PtAg2 in Immm was studied in r2SCAN, where its ΔE$_{f}$ equals 0.0 eV per atom.

Within r²SCAN+rVV10, Zn$_{4}$Sb$_{2}$Te$_{3}$ in I4$_{1}$/amd is found to have a shear modulus of 25 GPa and a Young's modulus (Y) of 65 GPa.

Within r²SCAN, harmonic, NASICON-type NaTi$_{2}$As$_{3}$O$_{12}$ is found to have a lowest Γ-point optical phonon frequency (r2SCAN, negative if imaginary) of -22 1/cm, a r2SCAN maximum zone-center phonon frequency without the nonanalytic correction of 1016 1/cm, a lowest phonon frequency at cell-doubling wave vectors from r2SCAN (negative values denote imaginary modes) of 34 1/cm, a wavenumber of the largest imaginary mode at the r²SCAN level (written as negative, 0 if absent) of -22 1/cm and an ω$_{max}$ (r2SCAN) of 1041 1/cm.

SnAl$_{4}$Sb$_{2}$Te in I$\bar{4}$ was studied in G0W0 with spin-orbit coupling, where its theoretical band gap equals 1.5 eV.

YSbO$_{3}$ in R$\bar{3}$ was studied in r²SCAN+rVV10, where its bulk modulus B equals 36 GPa.

Within r2SCAN, SnTa$_{4}$B$_{4}$ in Immm is found to have an atomic volume of 13 Å^3/atom.

Within r²SCAN+rVV10, Nb$_{4}$ScSe$_{8}$ in P6$_{3}$/mmc (remark: the magnetic order is undecided) is found to have a max. atomic moment of 0.08 Bohr magnetons, a magnetic polarization J of 0.02 T and a magnitude of the spin polarisation P at the Fermi energy of 20 %.

Within HSE06, Be2SiO4 in I-42d is found to have a theoretical E$_{g}$^dir of 8.11 eV. When Be2SiO4 (R-3) is measured, the band gap is 8.5 eV (single crystal, 300 K, estimate from VUV reflection and luminescence excitation spectra).

Within r2SCAN, MoVCuS$_{4}$ in P2$_{1}$/c is found to have a bulk modulus B of 95 GPa.

Within r2SCAN, Pb$_{2}$Ba$_{3}$O$_{7}$ in P4$_{2}$/mnm is found to have a bulk modulus B of 103 GPa.

Within r2SCAN, Al$_{3}$Co$_{4}$Fe in P4/mmm is found to have a net magnetization of 0.0 Bohr magnetons per atom.

AgLaSe in Pnma was studied in r2SCAN, where its theoretical band gap equals 0.0 eV.

a (001)-oriented Ag$_{2}$Cu$_{4}$Nb$_{3}$ surface in I4/mmm was studied in r2SCAN, where its E$_{surf}$ equals 1.1 J/m2.

Within r2SCAN, VTiMgO$_{4}$ in P4$_{1}$22 is found to have a net magnetization of 0.0 Bohr magnetons per atom.

TiSn2 in P6222 was studied in HSE06, where its theoretical band gap equals 0.0 eV.

Within r²SCAN+rVV10, a neutral Th vacancy in Cs2ThCl4F2 in C2/m (Th-rich) is found to have an energy of formation of 14.9 eV.

Within r2SCAN, Ni9IrPt2 in C2/m is found to have a bulk modulus B of 232 GPa.

Within r2SCAN, Be$_{4}$KP$_{3}$ in R$\bar{3}$m is found to have an atomic volume of 16 Å^3/atom.

Within r2SCAN, a (012)-oriented NiCo$_{2}$Nb$_{2}$TiSi$_{3}$ surface in Pnma (spin polarization neglected) is found to have a work function Φ of 4.2 eV.

MnCa$_{3}$N$_{3}$ in P6$_{3}$/m (compare: structure) was studied in RPBE, where its E$_{g}$ (RPBE) equals 0.00 eV.

a (013)-oriented AlNi$_{2}$Nd$_{2}$ surface in Immm (spin polarization neglected) was studied in r2SCAN, where its E$_{surf}$ equals 1.2 J/m2.

a (10$\bar{1}$4)-oriented VGd$_{2}$O$_{2}$Se$_{2}$ surface in R$\bar{3}$m was studied in r2SCAN, where its E$_{surf}$ equals 1.0 J/m2.

N$_{8}$O$_{16}$CuP$_{7}$F$_{48}$ in Cmmm was studied in HSE06+D3, where its theoretical band gap equals 2.5 eV.

lithium pertechnetate (LiTcO$_{4}$) in P$\bar{1}$ was studied in r2SCAN, where its density equals 3.30 g cm⁻³, its energy above the convex hull of competing phases equals -169 meV/atom and its cohesion energy equals 4.99 eV per atom.